DFT results

Measurements on SnSe (Fm-3m) find a volume of 27.27 Å³/atom (diffraction). SnSe in I4/m was studied in DFT-HSE06, where its cell volume per atom equals 34.7 Å³/atom.
Rb4PtAsP in C2/m was studied in DFT-PBEsol, where its cell volume per atom equals 37.8 Å³/atom.
Sc4CoRu3C8 in I-42m was studied in SevenNet-0 (machine-learned potential), where its cell volume per atom equals 11.3 Å³/atom.
Within DFT-PBEsol, PbCd3S4 in Cm is found to have a cell volume per atom of 25.2 Å³/atom.
ZnCd3Hg6S2Te8 in Cm was studied in PET-OMat-S (machine-learned potential), where its cell volume per atom equals 33.8 Å³/atom.
Within DFT-PBEsol, CsBi2F7 in Cmmm is found to have a cell volume per atom of 19.5 Å³/atom.
Rh2Pt4In5Sn3 in Pm was studied in DFT-PBEsol, where its cell volume per atom equals 20.5 Å³/atom.
Within DFT-HSE06, Cu5AgSn2Sb2 in Pm is found to have a cell volume per atom of 18.1 Å³/atom.